[HSE06+D3] CuScTe2 (space group C2/m): calculated band gap E_g = 0.6 eV
[HSE] InHgF4 (space group P-1): calculated band gap E_g = 4.0 eV
[HSE] Cs2NaSbCl6 double perovskite (space group Fm-3m): calculated band gap E_g = 3.9 eV
[r²SCAN] LiHoC2O6 (space group R-3) (remark: 4f levels left out): calculated band gap E_g = 5.2 eV
[r2SCAN+D4] CdBi3O5I (space group P21): calculated band gap E_g = 2.6 eV
[r²SCAN] Zr5Sc (space group P-62m): calculated band gap E_g = 0.0 eV
[r²SCAN] Ta2O5 (space group I-4m2): calculated band gap E_g = 0.1 eV [expt.: Ta2O5 (Amm2): band gap 4.0 eV (powder, diffuse reflectance)]
[r²SCAN] KNa2Li(SO4)2 (space group C2/c): calculated band gap E_g = 6.4 eV
[r²SCAN] LuNiGe2 (space group Cmcm): calculated band gap E_g = 0.0 eV
[r²SCAN] PtOs2B (space group P-3m1): calculated band gap E_g = 0.0 eV
[r2SCAN+rVV10] TiMgRb2O4 (space group Cc): calculated band gap E_g = 4.6 eV
[G0W0 with spin-orbit coupling] Y2C2O10S (space group Fdd2): calculated band gap E_g = 8.7 eV
[HSE] MgAl2P2 (space group P63/mmc): calculated band gap E_g = 0.3 eV
[r²SCAN] Ra2BiNbO6 (space group R-3): calculated band gap E_g = 2.6 eV
[HSE] Be2Br3F (space group P-31m): calculated band gap E_g = 6.5 eV
[HSE] InBi2Se4I (space group R3m): calculated band gap E_g = 1.3 eV
[HSE] CsK2Sb (space group Fm-3m): calculated band gap E_g = 1.6 eV [expt.: band gap 1.0 eV (cubic, p-type photocathode)]
[r²SCAN] PtLiSb (space group P63mc): calculated band gap E_g = 0.0 eV
[HSE] AlH6P3O6 (space group R-3): calculated band gap E_g = 7.5 eV
[r²SCAN] PdSr2LiH5 (space group P4mm): calculated band gap E_g = 0.0 eV
[r2SCAN+rVV10] mitrofanovite Pt3Te4: calculated band gap E_g = 0.0 eV [expt.: band gap 0 eV (trigonal layered mitrofanovite, metallic, no gap)]
[HSE] AlGaCu2Te4 (space group I-42m): calculated band gap E_g = 1.1 eV [expt.: AlGaCu2Te4 (alloy, I-42d): band gap 1.45 eV (nanostructure)]
[GGA-PBEsol] AuBa3 (space group Immm): calculated band gap E_g = 0.0 eV
[HSE] ScLaSe3 (space group Pnma): calculated band gap E_g = 2.3 eV